| formula | symmetry | system | experiment | functional | remark | result |
|---|---|---|---|---|---|---|
| tetragonal SrInTiO4 | No. 107 | at 5 GPa | - | r²SCAN | - | density of states within about 0.2 eV of the Fermi level 0.266 states/eV per atom |
| monoclinic Hg2ZnTe3 | No. 5 | - | - | PBE0@PBE | - | calculated band gap 1.77 eV |
| cubic NiSi2 | No. 225 | -2.4% uniaxial strain along [001] | unstrained NiSi2 (Fm-3m): volume = 13.17 Å³/atom (diffraction) | RPBE | - | volume 13.6 Å³ per atom |
| monoclinic ordered Si2.5Ge0.5C2 | No. 8 | +6.75% shear strain between [100] and [010] | - | GGA-PBE | - | density of states within about 0.2 eV of the Fermi level 0.107 states/eV per atom; energy relative to the unstrained cell 14.58 meV/atom; shear stress 5.747 GPa |
| monoclinic InGa2AlSe6 | No. 8 | - | - | SevenNet-0 (machine-learned potential) | doubtful: it relaxed to a cell whose proportions differ from the given one's by over 8% | lowest optical phonon at the zone centre (negative if imaginary) 31.87 cm⁻¹ |
| tetragonal Hf2Au | No. 139 | +4.5% biaxial strain in the (001) plane | - | r²SCAN | - | density of states within about 0.2 eV of the Fermi level 0.600 states/eV per atom; mean Fermi velocity 3.719 10⁵ m/s; energy relative to the unstrained cell 37.52 meV/atom; mean in-plane stress, positive in tension 6.000 GPa |
| tetragonal MgZr2N3Br | No. 123 | on the lattice of MgZr2N3I | - | PET-OMAD-S (machine-learned potential) | - | elastic constant C44 27.79 GPa; Poisson's ratio (Hill average) 0.199; longitudinal speed of sound in a polycrystal 5.025 km/s; transverse speed of sound in a polycrystal 3.080 km/s; elastic Debye temperature 409.4 K |
| rhombohedral HfTa2MoC4 | No. 160 | - | - | r²SCAN | - | volume 11.2 Å³ per atom |